Compound	Space group	System	experimental value	Functional	Volume [Å³ per atom]
Y2In2AlN5	R-3m	-	-	MS-PBEl	12.7
cubic Rb2SiH6	No. 225	-	-	LDA	13.2
trigonal Ga3NAs2	No. 156	-	-	r2SCAN	18.8
tetragonal Ga4SnSb2Te	No. 121	-	-	PBEsol	29.1
tetragonal Fe2CoPtNi2	No. 99	-2.4% (110) biaxial strain	-	r2SCAN	11.9
monoclinic AgCdInSe3	No. 8	-	-	r2SCAN	28.4
PtNiGeSi	Pmm2	at 5 GPa	-	PBEsol	13.3
tetragonal CaGaN	No. 129	-	volume = 16.05 Å³/atom (diffraction)	LDA	15.2
tetragonal NbWRu6Si4	No. 139	-	-	optB86b-vdW	13.4
perovskite KMgF3	No. 221	-	volume = 12.67 Å³/atom (diffraction)	PET-MAD-S 1.6 (machine-learned potential)	12.6
YMoN3	Ama2	-	-	PET-MAD-S 1.6 (machine-learned potential)	14.7
In4GeSb2Se	I-42m	-	-	CAM-B3LYP	32.2
Ba2SH2	I4/mmm	-	-	r2SCAN	22.8
orthorhombic Ba2PbF6	No. 71	+0.8% (010) biaxial strain	-	SevenNet-l3i5+D3(BJ) (machine-learned potential)	19.5
hexagonal CsLuSe2	No. 194	-	-	r2SCAN	31.2
monoclinic InGaSe2I2	No. 8	-1.5% (010) biaxial strain	-	PET-OMat-S+D3(BJ) (machine-learned potential)	31.7
rhombohedral TlNiF6	No. 148	-	-	PET-OMat-S (machine-learned potential)	14.2
tetragonal MgNi2Si2	No. 139	-	-	LDA	13.4
BaPtZn2	R-3m	-	-	r2SCAN	23.8
orthorhombic Cd4HgS3Se2	No. 44	-	-	PBEsol	26.1
cubic PdSiTe	No. 216	-	-	AM05	20.7
tetragonal BeSe	No. 136	-	-	r2SCAN	18.1
monoclinic GaScAl2N4	No. 8	-	-	r2SCAN+rVV10	9.3
zinc blende GaN	-	uniaxial [111] strain of +1.5%	unstrained GaN (P63mc): volume = 11.52 Å³/atom (diffraction)	TM	11.5